Calculated properties

PET-OMat-S (machine-learned potential) predicts that LaYNiCu in F-43m has a lowest optical phonon frequency at Γ (imaginary shown as negative) of 50.88 1/cm.
PET-MAD-S 1.6 (machine-learned potential) gives MgAuZn2 in I-4m2 an isotropic shear modulus μ (Hill approximation) of 19.83 GPa, an aggregate Young's modulus Y (VRH) of 55.13 GPa, an elastic stiffness constant C11 of 107.3 GPa, an elastic stiffness constant C12 of 62.51 GPa, an elastic stiffness constant C13 of 78.62 GPa and an elastic stiffness constant C33 of 101.0 GPa.
DFT-LDA predicts that a SrAl2(11-20) slab in P6/mmm (11.6-Å-thick slab) has a calculated band gap E_g of 0.00 eV.
DFT-LDA gives neutral antisite As on the Ga sublattice (next to 1 As and 3 P) in In5Ga2P6As in R3m (42-atom host supercell, chemical potentials taken from the elemental phases) (remark: doubtful: it includes the strain energy of another functional's geometry) an E_f of 1.79 eV.
hybrid DFT (HSE06) predicts that Sr2SnTe3 in C2/c has a crystallographic density D_x of 5.155 g cm⁻³, a ⟨d_NN⟩ of 3.194 Å, an a-axis lattice constant of 14.82 Å, a b-axis length of 6.635 Å, a lattice parameter c of 9.347 Å and a β (conventional cell) of 108.4 degrees.
DFT (PBEsol) predicts that a neutral O vacancy in BeO (beryllia) in P6_3/m (supercell of 36 atoms) has a calculated widest band gap in the vicinity of the Fermi level of 3.954 eV and a calculated occupied-unoccupied gap of 3.954 eV. As measured, undoped BeO (wurtzite, P63mc) has a band gap of 10.6 eV.
DFT (r2SCAN) gives S substituting for Te in Cd2SeTe in I-42d (1 in 8) an a-axis lattice constant of 6.311 Å, a lattice parameter c of 12.57 Å, a mean dopant–neighbour distance over the 4 closest atoms of 2.596 Å and a relative change in volume per atom of -2.013 %.
BLYP predicts that Ba substituting for Sr in orthorhombic strontium stannate in Pnma (1-in-8 replacement) (remark: doubtful: it includes the strain energy of another functional's geometry) has a substitution energy of 0.48 eV.
HISS gives an Au3Ag2Sn3(11-20) slab in P6_3/mcm (8.2-Å-thick slab) (remark: doubtful: the cells may differ in a second way, such as a distortion that only some of them made, so their differences needn't come from the stated change) a work function φ of 4.63 eV.
PET-MAD-S 1.6 (machine-learned potential) predicts that ordered In0.75Ga0.25Sb0.75As0.25 in Pm has an isotropic shear modulus μ (Hill approximation) of 16.55 GPa, an aggregate Young's modulus Y (VRH) of 43.66 GPa, a maximum phonon frequency at Γ (simulation cell) of 218.2 1/cm, a mixing energy relative to In3GaAs4 and In3GaSb4 in the Amm2 structure of 11.61 meV per atom, a Poisson's ratio (Hill) of 0.319 and an estimated Vickers hardness (empirical correlation) of 2.499 GPa.
PET-OMat-S (machine-learned potential) gives a Nb5Cr4Fe(110) slab in P4/mmm (4.3-Å-thick slab) an E_surf of 2.18 J m-2.
SCAN+rVV10 predicts that a MgScGa(10-10) slab in P6_3/mmc (16.4-Å-thick slab) has a work function φ of 3.91 eV.
DFT (r2SCAN) predicts that PtPdAgAl in P4mm has an average DOS within approximately ±0.4 eV of the Fermi level of 0.255 states/eV per atom.
DFT (PBEsol) gives Sc2ZnAl3 in P6_3/mmc (remark: without LO-TO splitting) a highest Γ-point phonon frequency of 445 1/cm.
DFT (PBEsol) gives the (001) surface of CaRu4Sn6 in I-42m (4.9 Å film) an E_surf of 1.51 J m-2.
PET-MAD-S 1.6+D3(BJ) (machine-learned potential) gives Fr2ScAgCl6 in Fm-3m an isotropic shear modulus μ (Hill approximation) of 16.22 GPa, an aggregate Young's modulus Y (VRH) of 41.34 GPa, an elastic stiffness constant C11 of 56.86 GPa, an elastic stiffness constant C12 of 17.41 GPa, an elastic stiffness constant C44 of 14.23 GPa and a Poisson's ratio (Hill) of 0.275.